Computed values

Calculations on CdSnGeSb<sub>2</sub> [Imma, #74] with r2SCAN+rVV10 yield a density ρ of 5.67 g/cc, a decomposition energy ΔE<sub>d</sub> (compound minus competing phases) of 78 meV atom⁻¹, an E<sub>coh</sub> per atom of 2.85 eV atom⁻¹ and a density of states at the Fermi level of 0.15 per eV per atom.
With r2SCAN+U+rVV10, we obtain for Bi<sub>3</sub>NiO<sub>6</sub> [P-1, #2] a heat of formation of -1.3 eV atom⁻¹.
With r2SCAN+rVV10, we obtain for CoGeMo<sub>2</sub>Se<sub>6</sub> [P2<sub>1</sub>/c, #14] a magnetic moment of 0.0 Bohr magnetons per atom.
With r2SCAN, we obtain for hollandite KCr<sub>4</sub>O<sub>8</sub> an atomic volume of 11 Å³ per atom.
With r2SCAN, we obtain for the Heusler Fe<sub>2</sub>TiGa(110) surface a surface energy γ of 1.8 J/m^2.
With r2SCAN, we obtain for ZrTcO<sub>4</sub> [P2/c, #13] an atomic volume of 12 Å³ per atom.
Calculations on Mg9Mn6V5O20 [I-4m2] with r2SCAN+U yield a magnetic moment of 0.4 Bohr magnetons per atom.
With r2SCAN+U, we obtain for Li<sub>6</sub>Ni<sub>3</sub>Fe<sub>5</sub>CrO<sub>15</sub> [P-1, #2] a magnetic moment of 0.7 Bohr magnetons per atom.
Calculations on PtAgC [P-3] with r2SCAN yield a density ρ of 12.39 g/cc, a decomposition energy ΔE<sub>d</sub> (compound minus competing phases) of 52 meV atom⁻¹, an E<sub>coh</sub> per atom of 5.39 eV atom⁻¹ and a density of states at the Fermi level of 0.26 per eV per atom.
Calculations on BeSi<sub>2</sub>Sb<sub>2</sub> [I-4, #82] with r2SCAN+rVV10 yield a magnetic moment of 0.0 Bohr magnetons per atom.
Experimentally, TiO2 (P42/mnm) has a volume of 10.41 Å³/atom (diffraction). Calculations on titanium(IV) oxide [P-3m1, #164] with r2SCAN+U yield an atomic volume of 12 Å³ per atom.
With r2SCAN, we obtain for SrMn<sub>2</sub>As<sub>2</sub> [P-3m1, #164] a bulk modulus of 56 GPa.
With r2SCAN+D4, we obtain for VWS8 [P1] a bulk modulus of 25 GPa.
Calculations on TiIrO<sub>4</sub> [P-3m1, #164] with r2SCAN yield an atomic volume of 14 Å³ per atom.
With r2SCAN+U+rVV10, we obtain for Cu3Cr2F17 [C2/m] a shear elastic modulus of 31 GPa and a modulus of elasticity of 74 GPa.
Calculations on GaGeSb [Imma, #74] with r2SCAN+rVV10 yield a magnetic moment of 0.0 Bohr magnetons per atom.